{"formula": "ordered In0.5Ga0.5N", "sg": "No. 156", "case": "B substitutional on Ga, sublattice concentration 1/9", "xc": "HSE06@PBE", "theoretical largest energy gap near the Fermi level [eV]": 1.192, "theoretical E_LUMO − E_HOMO [eV]": 1.192, "observed": "In0.5Ga0.5N (alloy, wurtzite, P63mc): band gap 1.75 eV (film, 295 K, optical absorption)"}
{"formula": "zinc-blende carborundum", "case": "(1 1 0) surface plane, H-terminated 6.2 Å slab", "xc": "PBE", "ionization energy [eV]": 5.16}
{"formula": "In2GaN3", "sg": "No. 36", "xc": "GFN1-xTB (tight binding)", "K0 [GPa]": 84}
{"formula": "Mo2N", "sg": "R-3m", "case": "(11-20) surface, 4.4 Å film", "xc": "PBE", "work function φ [eV]": 3.97, "observed": "Mo2N (phase not stated): work function 5.33 eV"}
{"formula": "ZnTiAs2S8", "sg": "No. 5", "case": "atomically thin sheet, 2 ML", "xc": "r2SCAN+D3(BJ)", "energy of cleavage [J m⁻²]": 0.30}
{"formula": "Ca3ZnCu2O6", "sg": "P2/m", "xc": "PBE", "DOS near EF (about ±0.4 eV) [states/eV per atom]": 0.147}
{"formula": "magnesium germanium nitride (MgGeN2)", "sg": "No. 156", "case": "(11-20) surface plane, 4.8-Å-thick slab", "xc": "revPBE+D3(BJ)", "electron affinity (EA) [eV]": 3.89}
{"formula": "Au", "case": "(111) film, about 9 Å thick, with In for the outermost Au", "xc": "PBE", "mean distance to the closest neighbouring atom [Å]": 2.824, "vertical distance between the top and bottom atoms [Å]": 7.547, "nearest-neighbour separation between a substitutional atom and the host film [Å]": 2.796}
{"formula": "elemental rhodium (Rh)", "sg": "No. 225", "case": "(1 1 0) surface plane, 6.7-Å-thick slab", "xc": "PBEsol", "mean distance to the closest neighbouring atom [Å]": 2.573, "slab thickness between the outermost nuclei [Å]": 5.115, "closest atom–atom distance [Å]": 2.558}
{"formula": "orthorhombic platinum monosilicide", "sg": "No. 62", "case": "(0 1 0) surface plane, 3.6-Å-thick slab", "xc": "AM05", "work function φ [eV]": 4.97, "observed": "PtSi (Pnma): work function 4.97 eV"}
{"formula": "tungsten hemiboride (W2B)", "sg": "No. 140", "case": "(1 0 1) surface plane, 3.6-Å-thick slab", "xc": "PBEsol", "E_surf [J m⁻²]": 3.57}
{"formula": "Ga4TeSeS2", "sg": "No. 8", "case": "atomically thin sheet, 1-layer-thick film", "xc": "rev-vdW-DF2", "remark": "doubtful", "electron affinity (EA) [eV]": 4.46}
{"formula": "LaOBiTe2", "sg": "No. 129", "case": "(1 1 0) surface plane, 4.2-Å-thick slab", "xc": "r2SCAN", "remark": "doubtful: the cells may differ in a second way, such as a distortion that only some of them made, so their differences needn't come from the stated change", "E_surf [J m⁻²]": 0.31}
{"formula": "D024 TiNi3", "case": "(0001) surface plane, 18.5-Å-thick slab", "xc": "r2SCAN", "remark": "doubtful: it includes the strain energy of another functional's geometry", "E_surf [J m⁻²]": 2.33}
{"formula": "Ge2N2O", "sg": "No. 36", "case": "(0 1 0) surface plane, 8.7-Å-thick slab", "xc": "PBEsol", "ionization energy [eV]": 6.62}
{"formula": "In2Al2N3P", "sg": "No. 8", "xc": "PBE+D3(BJ)", "remark": "doubtful: it includes the strain energy of another functional's geometry", "E_form [eV/atom]": -0.46}
{"formula": "cubic boron nitride", "case": "(1 1 0) surface plane, 9.0-Å-thick slab", "xc": "non-SCC DFTB+LJ (tight binding)", "E_surf [J m⁻²]": 1.73}
{"formula": "hcp elemental lead", "xc": "r2SCAN", "cell volume per atom [A^3/atom]": 30.8, "observed": "volume 29.31 Å³/atom (diffraction)"}
{"formula": "Hf2ZrTiO8", "sg": "No. 111", "xc": "LDA", "remark": "doubtful: it includes the strain energy of another functional's geometry", "E_form [eV/atom]": -3.73}
{"formula": "CoNiCu", "sg": "No. 44", "xc": "PBEsol", "E_form [eV/atom]": 0.09}
{"formula": "rock-salt lead monoselenide", "case": "(1 1 0) surface plane, 8.8-Å-thick slab", "xc": "PBE", "ionization energy [eV]": 4.71}
{"formula": "WOSe", "sg": "No. 187", "case": "Nb substitutional on W (next to 6 O), 25% Nb-doped", "xc": "LDA", "remark": "doubtful", "total spin moment ms of the cell [μB]": 0.054, "largest atomic spin magnetic moment [μB]": 0.020}
{"formula": "MnS", "sg": "R-3m", "case": "neutral S vacancy, 28-atom cell", "xc": "PBEsol", "total spin moment ms of the cell [μB]": 0.001, "largest atomic spin magnetic moment [μB]": 4.054}
{"formula": "Mg2Zn4S3Te3", "sg": "No. 156", "case": "P substitutional on S (site 2 of 3), sublattice concentration 1/9", "xc": "PBEsol", "remark": "doubtful", "total spin moment ms of the cell [μB]": 0.221, "largest atomic spin magnetic moment [μB]": 0.029}
{"formula": "MgZnO2", "sg": "P3m1", "case": "Ga substituting for Zn, under +3% of biaxial strain in the (0001) plane, 1 in 9", "xc": "PBEsol", "theoretical largest energy gap near the Fermi level [eV]": 1.595, "theoretical E_LUMO − E_HOMO [eV]": 0.000, "observed": "MgZnO2 (alloy, P63mc): band gap 4.5 eV (film)"}
{"formula": "AlBN2", "sg": "No. 8", "case": "(0 1 0) surface plane, 6.8-Å-thick slab", "xc": "HSE06@PBE", "theoretical band gap Eg [eV]": 3.08}
{"formula": "AlTaO4", "sg": "Cmmm", "case": "W substituting for Ta, 1 in 4", "xc": "r2SCAN", "remark": "doubtful: it includes the strain energy of another functional's geometry", "ΔE_sub [eV]": 3.23}
{"formula": "NbMo3S4Se4", "sg": "No. 6", "xc": "r2SCAN", "remark": "doubtful: it includes the strain energy of another functional's geometry", "E_form [eV/atom]": -0.91}
{"formula": "ordered InP0.75Sb0.25", "sg": "No. 121", "xc": "PBE+D3(BJ)", "theoretical band gap Eg [eV]": 0.15}
{"formula": "wurtzite aluminum monophosphide", "sg": "No. 186", "case": "(11-20) surface plane, 11.7-Å-thick slab", "xc": "LDA", "remark": "doubtful: it includes the strain energy of another functional's geometry", "E_surf [J m⁻²]": 0.99}
{"formula": "ordered AlP0.5As0.5", "sg": "No. 160", "case": "neutral Al antisite on the As site, +1.2% biaxial strain in the (0001) plane (cubic {111}), 28-atom supercell", "xc": "PBEsol", "total spin moment ms of the cell [μB]": 2, "largest atomic spin magnetic moment [μB]": 0.210}
{"formula": "LaRu3SiSb", "sg": "P-6m2", "case": "(11-20) surface, 5.7 Å film", "xc": "PBEsol", "DOS near EF (about ±0.2 eV) [states/eV per atom]": 1.120}